Q: What does PET-OMAD-S (machine-learned potential) give for PtAu in P4/mmm?
A: The V/N is 15.9 Å3/atom.

Q: What does GGA-PBEsol give for KCl (external pressure of 2 GPa)?
A: The V/N is 27.9 Å3/atom.
In the lab, KCl (Fm-3m) at ambient pressure shows a volume of 31.15 Å³/atom (diffraction).

Q: What does Stillinger-Weber (force field) give for ZnCd3Te4 in P-43m?
A: The V/N is 32.5 Å3/atom.

Task: estimate the GGA-PBE result for antifluorite K2Se (external pressure of 1 GPa).
Answer: V/N 36.7 Å3/atom
Experimentally, K2Se (Fm-3m) at ambient pressure has a volume of 37.69 Å³/atom (diffraction).

Q: What does PET-OMat-S (machine-learned potential) give for hexagonal InGaO3 in P63/mmc (+1.6% uniaxial strain along [0001])?
A: The V/N is 12.1 Å3/atom.
When unstrained InGaO3 (P63/mmc) is measured, the volume is 11.42 Å³/atom (diffraction).

Task: estimate the vdW-DF result for delafossite CuAlO2 in #166.
Answer: V/N 10.6 Å3/atom
As measured, CuAlO2 (R-3m) has a volume of 10.04 Å³/atom (diffraction).

Task: estimate the rigid-ion Morse (force field) result for Cu2O in #224 (external pressure of 4 GPa).
Answer: V/N 12.6 Å3/atom
In experiments on Cu2O (Pn-3m) at ambient pressure, the volume is 12.96 Å³/atom (diffraction).

Q: What does GGA-PBEsol give for HAlO2 in #31?
A: The V/N is 7.0 Å3/atom.
Experimentally, HAlO2 (Pmn21) has a volume of 7.05 Å³/atom (diffraction).